Simulation summary

Within DFT-PBE, Sc7InN8 in C2/m is found to have a unit cell dimension a of 11.12 Å, a unit-cell edge length b of 6.415 Å and a unit cell dimension c of 5.558 Å.
Within DFT-PBEsol, cubic MoCo3 in Pm-3m is found to have a unit cell dimension a of 3.548 Å, a theoretical density of 10.14 g/cm³, a mean distance to the closest neighbouring atom of 2.509 Å and a minimum interatomic distance of 2.509 Å.
Within DFT-PBEsol, substitutional Sc on the Hf site in C15 HfZn2 in Fd-3m (site fraction 1/8) is found to have a unit cell dimension a of 7.230 Å, a mean distance between the dopant and its 16 nearest neighbours of 3.038 Å and a volume change per atom of 0.265 %.
Within DFT-PBE, N substituting for O (next to 1 Fe) in Sr2FeO3F in P4/nmm (8.33% N) is found to have a unit cell dimension a of 3.871 Å, a unit cell dimension c of 13.33 Å, an average distance from the impurity site to its closest neighbour of 1.737 Å and a volume change per atom of -0.362 %.
Within DFT-PBE, rhombohedral Bi in R-3m is found to have a unit cell dimension a of 4.582 Å, a unit cell dimension c of 12.16 Å, a theoretical density of 9.412 g/cm³, a mean distance to the closest neighbouring atom of 3.107 Å and a minimum interatomic distance of 3.107 Å. In experiments on it, a = 4.546 Å (rhombohedral) and the density is 9.79 g/cm³ (trigonal, single crystal, 295 K).
Within PBE+D3(BJ), substitutional Te on the I site (next to 3 Pb) in rhombohedral PbSnI4 in R-3m (6.25% Te doping) is found to have a unit cell dimension a of 4.463 Å, a unit cell dimension c of 41.97 Å, a mean distance between the dopant and its 3 nearest neighbours of 3.107 Å and a volume change per atom of -2.183 %.
orthorhombic ordered Hf0.5Ti0.5Si0.5Ge0.5 in Pmmm was studied in DFT-PBEsol, where its unit cell dimension a equals 3.746 Å, its unit-cell edge length b equals 3.799 Å and its unit cell dimension c equals 4.580 Å.
Within DFT-PBEsol, a sheet of Al5Ga3Te4Se4 is found to have a unit cell dimension a of 7.795 Å, a unit-cell edge length b of 13.51 Å and an out-of-plane distance between the outermost atoms of 4.987 Å.
Within DFT-PBE, tetragonal TiN in I4/mmm (+3.6% biaxial strain in the (001) plane) is found to have a unit cell dimension a of 3.113 Å and a unit cell dimension c of 4.184 Å.
Within DFT-PBE, substitutional O on the N site (site 1 of 2) in beta-Si3N4 (site fraction 1/16) is found to have a unit cell dimension a of 7.682 Å, a unit cell dimension c of 2.939 Å, a mean distance between the dopant and its 3 nearest neighbours of 1.825 Å and a volume change per atom of 1.098 %.
Within DFT-PBE, substitutional Pt on the Ni site in tetragonal CoNiSi4 in P4/mmm (site fraction 1/4) is found to have a unit cell dimension a of 3.833 Å, a unit cell dimension c of 5.473 Å, a mean distance between the dopant and its 8 nearest neighbours of 2.463 Å and a volume change per atom of 3.193 %.
Within DFT-PBEsol, orthorhombic TiVSi4 in F222 is found to have a unit cell dimension a of 4.660 Å, a unit-cell edge length b of 8.055 Å, a unit cell dimension c of 8.418 Å, a theoretical density of 4.438 g/cm³, a mean distance to the closest neighbouring atom of 2.489 Å and a minimum interatomic distance of 2.480 Å.
Na substituting for Li (site 1 of 2) in β-Li3PO4 in Pmn21 (1 in 12) was studied in DFT-PBE, where its unit cell dimension a equals 6.301 Å, its unit-cell edge length b equals 5.259 Å, its unit cell dimension c equals 4.933 Å, its mean distance between the dopant and its 4 nearest neighbours equals 2.256 Å and its volume change per atom equals 2.909 %.
orthorhombic Al3NP2 in C222 was studied in DFT-PBEsol, where its unit cell dimension a equals 5.091 Å, its unit-cell edge length b equals 15.20 Å and its unit cell dimension c equals 5.099 Å.
Within DFT-PBE, 2H-GaP is found to have a unit cell dimension a of 3.882 Å, a unit cell dimension c of 6.396 Å, a theoretical density of 4.007 g/cm³, a mean distance to the closest neighbouring atom of 2.381 Å and an average nearest-neighbor distance around P (CN = 4) of 2.384 Å. As measured, GaP (P63mc) has a = 3.842, c = 6.335 Å (nanostructure, synchrotron X-ray diffraction). As measured, GaP (zincblende, F-43m) has a density of 4.13 g/cm³ (300 K).
trigonal ordered Na1.5Li1.5Sb in P3m1 was studied in DFT-PBE, where its unit cell dimension a equals 5.070 Å, its unit cell dimension c equals 8.964 Å, its theoretical density equals 2.773 g/cm³, its mean distance to the closest neighbouring atom equals 2.946 Å and its minimum interatomic distance equals 2.923 Å.
Substitutional As on the Se site (1-fold site) in rhombohedral AgP2BiSe6 in R-3 (site fraction 1/24) was studied in r²SCAN+D3(BJ), where its unit cell dimension a equals 6.651 Å, its unit cell dimension c equals 40.00 Å, its average distance from the impurity site to its closest neighbour equals 2.271 Å and its volume change per atom equals -0.181 %.
Within DFT-r2SCAN, cubic RuRhAgAl in F-43m is found to have a unit cell dimension a of 6.137 Å.
Within DFT-PBE, substitutional Ge on the Al site in rhombohedral CdInAlO4 in R3m (site fraction 1/4) is found to have a unit cell dimension a of 3.380 Å, a unit cell dimension c of 27.44 Å, a mean distance between the dopant and its 5 nearest neighbours of 1.905 Å and a volume change per atom of 1.723 %.
Substitutional N on the O site (site 2 of 5) in monoclinic TaVO5 in P2_1/m (5% N doping) was studied in DFT-r2SCAN, where its unit cell dimension a equals 3.903 Å, its unit-cell edge length b equals 3.746 Å, its unit cell dimension c equals 12.43 Å, its mean distance between the dopant and its 2 nearest neighbours equals 2.004 Å and its volume change per atom equals 0.583 %.
Er substituting for Ga in GaAs in I-4m2 (under +3% of biaxial strain in the (001) plane, 1 in 16) was studied in DFT-PBEsol, where its unit cell dimension a equals 4.127 Å, its unit cell dimension c equals 5.577 Å, its mean distance between the dopant and its 4 nearest neighbours equals 2.737 Å and its volume change per atom equals 1.444 %.
Within DFT-PBE, NaBiTe2 in R-3m is found to have a unit cell dimension a of 4.505 Å, a unit cell dimension c of 22.91 Å, a theoretical density of 6.028 g/cm³, a mean distance to the closest neighbouring atom of 3.198 Å and a minimum interatomic distance of 3.168 Å.
Within DFT-PBEsol, substitutional P on the Si site (site 1 of 4) in rhombohedral ordered Sn0.3Ge0.3Si0.4 in R3m (8.33% P doping) is found to have a unit cell dimension a of 4.130 Å, a unit cell dimension c of 50.53 Å, a mean distance between the dopant and its 4 nearest neighbours of 2.510 Å and a volume change per atom of -0.174 %.
MgTi2P2O10 in P21/c was studied in DFT-PBEsol, where its unit cell dimension a equals 7.358 Å, its unit-cell edge length b equals 7.424 Å and its unit cell dimension c equals 7.306 Å. Experimentally, MgTi2P2O10 (P21/c) has a = 7.367, b = 7.385, c = 7.373 Å (powder X-ray diffraction, on the paper's own axes).